Simulation summary

In2Ti2O7 in C2/m, -3% biaxial strain in the (001) plane
functional: CAM-B3LYP+SOC
computed band gap: 8.0 eV

B2 AlPd
functional: rSCAN
remark: doubtful: it includes the strain energy of another functional's geometry
formation energy per atom: -0.9 eV atom⁻¹
experiment: AlPd (phase not stated): formation enthalpy -180 kJ/mol, or -0.95 eV/atom

CdZn3Te4 in R3m
functional: revM06
computed lowest direct band-gap energy E_dir: 3.316 eV

SnMn3 in Pm-3m, cubic
functional: r2SCAN+rVV10
remark: not the ground state
DOS within ~0.2 eV of EF: 1.059 states/eV per atom
average vF: 3.284 10⁵ m/s
spin polarization near EF: -61.70 %
max. atomic spin moment ms: 3.790 μB
experiment: SnMn3 (hexagonal, AB-stacked breathing kagome, P63/mmc): ordered moment 3 μB (for Mn, neutron diffraction)